orthorhombic O4SiTi (Cmmm, No. 65), (001) plane strained biaxially by +0.75% | PBEsol | lattice constant a: 6.285 angstrom | cell parameter along the b axis: 6.341 angstrom | c-axis lattice parameter: 2.774 angstrom | ρ: 4.204 g/cm^3 | mean nearest-neighbor separation: 1.831 angstrom | shortest O–neighbor distance in the first coordination shell: 1.807 angstrom
rhombohedral ordered Si3.5Ge0.5C3 (R3m, No. 160), at p = 1 GPa | r2SCAN+rVV10 (remark: doubtful: the k-mesh, or the interpolation on it, may be too coarse) | c-axis lattice parameter: 61.34 angstrom | ρ: 3.446 g/cm^3 | volume strain ε_V: -1.960 %
wurtzite AlAs, (0001) plane strained biaxially by +3% | SCAN (remark: without LO-TO splitting) | ω_max(Γ): 353 1/cm [measured: unstrained AlAs (zinc blende, F-43m): highest zone-centre phonon = 363 cm⁻¹ (Raman)]
β-quartz O2Si, (0001) plane strained biaxially by +2% | PBE+D3(BJ) (remark: doubtful) | hole effective mass m_h* harmonically averaged over directions: 2.442 m_0
monoclinic Al5NiTi2 (P2, No. 3), at p = 16 GPa | r²SCAN | mean atomic volume: 14 Å³ per atom
monoclinic CdMg2S3SeZn (Cm, No. 8), (001) plane strained biaxially by -2.4% | PBE0@PBE | calculated minimum direct band gap: 3.779 eV
trigonal MoSe3TeW (P3m1, No. 156), (0001) plane strained biaxially by -3.6% | r2SCAN+D3(BJ) | lattice constant a: 3.236 angstrom | c-axis lattice parameter: 27.07 angstrom | ρ: 8.716 g/cm^3 | mean nearest-neighbor separation: 2.542 angstrom | shortest Mo–neighbor distance in the first coordination shell: 2.505 angstrom | longest Mo–neighbour distance in the first coordination sphere: 2.686 angstrom
GeSiO4 (P-421m) | PBE (remark: without LO-TO splitting) | ω_max(Γ): 847 1/cm